| Crystal | Space group | System | Method | Remark | Volume [Å³ per atom] | measured |
|---|---|---|---|---|---|---|
| cubic tungsten diphosphide (WP2) | #205 | - | PET-OMAD-S (machine-learned potential) | - | 17 | WP2 (Cmc21): volume = 14.64 Å³/atom (diffraction) |
| cubic cobalt monogermanide (CoGe) | #216 | - | GGA-PBEsol | - | 18 | - |
| tetragonal V2OsO6 | #136 | - | PBE+U | - | 11 | - |
| cubic cerium hexaboride (CeB6) | #221 | - | r²SCAN | - | 10 | volume = 10.16 Å³/atom (338 K, diffraction) |
| tetragonal elemental bismuth (Bi) | #129 | at a pressure of 4.5 GPa | DFT-LDA | - | 30 | Bi (R-3m) at ambient pressure: volume = 35.38 Å³/atom (diffraction) |
| hexagonal ScB5N6 | #189 | - | r2SCAN+D3(BJ) | - | 9 | - |
| cubic ordered Cd0.5Zn0.5Ga2O4 | #216 | ε_[110] = +1.2%, uniaxial | MACE-MPA-0+D3(BJ) (machine-learned potential) | - | 11 | - |
| orthorhombic zinc germanium dinitride | - | under biaxial strain of -1.2% in the (010) plane | SevenNet-0 (machine-learned potential) | - | 12 | unstrained ZnGeN2 (Pna21): volume = 11.40 Å³/atom (diffraction) |
| PtNiO4 | C2/m | -3% biaxial strain in the (100) plane | PBE+D3(BJ) | - | 11 | - |
| Pb8S6SeTe | R-3m | - | WC | - | 27 | - |
| trigonal BAlAs2 | #156 | - | r²SCAN | - | 18 | - |
| zinc-blende hafnium(IV) carbide | - | - | PET-OMAD-S (machine-learned potential) | - | 16 | - |
| orthorhombic GaBNP | #31 | - | GGA-PBEsol | - | 12 | - |
| monoclinic ordered In0.125Ga0.625Al0.25P | #8 | - | GGA-PBE | - | 22 | - |
| hexagonal gadolinium sesquioxide | - | - | r²SCAN | - | 14 | Gd2O3 (Ia-3): volume = 15.70 Å³/atom (diffraction) |
| tetragonal HfSnN2F2 | #115 | - | TPSS | - | 12 | - |
| trigonal ThZr2O6 | #162 | - | SevenNet-0 (machine-learned potential) | - | 15 | - |
| monoclinic AuIn4 | #12 | under biaxial strain of +2% in the (100) plane | GGA-PBEsol | - | 24 | - |
| orthorhombic ordered PtIn1.5Al0.5 | #65 | under biaxial strain of -3% in the (001) plane | PET-MAD-S 1.6 (machine-learned potential) | - | 20 | - |
| tetragonal RbScTi2O6 | #121 | at a pressure of 2.5 GPa | PET-MAD-S 1.6 (machine-learned potential) | - | 11 | - |
| hexagonal ZrPd6Ge3Si3 | #187 | - | GGA-PBEsol | - | 15 | - |
| monoclinic Hf3TaTi2N6 | #12 | under biaxial strain of -3% in the (001) plane | r²SCAN | - | 10 | - |
| tetragonal ordered CoGa0.5Al0.5 | #123 | under biaxial strain of +2% in the (110) plane | RPBE | - | 12 | - |
| B2 LuAu | Pm-3m | +3% biaxial strain in the (001) plane | SevenNet-0 (machine-learned potential) | - | 22 | unstrained LuAu (Pm-3m): volume = 21.35 Å³/atom (diffraction) |
| monoclinic ordered AlP0.375As0.625 | #8 | Cm atomic arrangement with 50% mixed pairs | GFN1-xTB (tight binding) | - | 21 | - |
| TaNiAl2 | I-4m2 | - | EAM (force field) | doubtful: it relaxed to a cell whose proportions differ from the given one's by over 8% | 15 | - |
| monoclinic ordered Ta0.25Nb0.75As0.5P0.5 | #8 | ε_[010] = -2.4%, uniaxial | GGA-PBE | - | 17 | - |
| monoclinic Bi2CuSn | #12 | at a pressure of 0.5 GPa | GGA-PBEsol | - | 25 | - |
| orthorhombic ordered Ta0.5Nb0.5O2 | #47 | - | r²SCAN | - | 12 | - |
| cubic perovskite strontium titanium trioxide | - | under biaxial strain of -1.2% in the (110) plane | GGA-PBE | - | 12 | unstrained SrTiO3 (Pm-3m): volume = 11.91 Å³/atom (diffraction) |
| tetragonal SrAu2O4 | #88 | - | r²SCAN | - | 14 | volume = 13.88 Å³/atom (diffraction) |
| GaB5N3P3 | P-6m2 | at 1 GPa | GFN1-xTB (tight binding) | doubtful: it relaxed to a cell whose proportions differ from the given one's by over 8% | 12 | - |